ZrNiP in P63/mmc; DFT (r2SCAN); volume: 14.7 A^3/atom
VCsOBr₄ in #5; mBEEF; volume: 34.2 A^3/atom
W₂MoB₆ in #166; hybrid DFT (HSE06); volume: 8.7 A^3/atom
Mo₃TiS₂Se₆ in #156; r2SCAN+D3(BJ); volume: 20.1 A^3/atom
Pt₂Ga₃ in #164; PET-MAD-S 1.6 (machine-learned potential); volume: 16.4 A^3/atom [measured: volume = 15.95 Å³/atom (diffraction)]
Zn₂NiCo in #123; OFR2; volume: 11.3 A^3/atom
CrGe in P213; MS-PBEl; volume: 13.7 A^3/atom
RhAl3 in Pm-3n; DFT (PBEsol); volume: 14.4 A^3/atom
AlHf₂Si₂ in #71, (010) in-plane biaxial strain of +1.6%; SG4; volume: 16.7 A^3/atom
YAsO₃ in #160; DFT (r2SCAN); volume: 17.4 A^3/atom
PtIn4 in Pm-3m; r2SCAN-L; volume: 28.5 A^3/atom
GeSi3 in P-4m2, -1.5% biaxial strain in the (001) plane; optPBE-vdW; volume: 20.9 A^3/atom
MgCd2S3 in P-3m1, +1.5% biaxial strain in the (0001) plane; DFT (PBEsol); volume: 19.3 A^3/atom
FeCo2AlC in P4/mmm, +1% biaxial strain in the (100) plane; MACE-MPA-0 (machine-learned potential); volume: 10.6 A^3/atom
ZnFr₂Te₂ in #72; PET-MAD-S 1.6 (machine-learned potential); volume: 45.3 A^3/atom
Si2GeSn in P3m1, -1% biaxial strain in the (10-10) plane; DFT (r2SCAN); volume: 23.7 A^3/atom
Pb₂HgICl₃ in #8; DFT (PBEsol); volume: 35.7 A^3/atom
SnZrS₃Se in #156; DFT-LDA; volume: 22.0 A^3/atom
BiNaKRb in #216; DFT-LDA; volume: 33.0 A^3/atom
AlGaYAs₃ in #20; DFT (r2SCAN); volume: 26.2 A^3/atom
Te₂Se in #186, ε_[11̄00] = +2%, uniaxial; rVV10; volume: 31.6 A^3/atom
TiSc₂O₅ in #36; MACE-MPA-0 (machine-learned potential); volume: 12.9 A^3/atom
antiperovskite Ca3NBi in Pm-3m, at 1 GPa; DFT (PBEsol); volume: 22.4 A^3/atom [measured: Ca3NBi (Pm-3m) at ambient pressure: volume = 23.36 Å³/atom (diffraction)]
ZrTi₂HfN₄ in #156; DFT-LDA; volume: 10.3 A^3/atom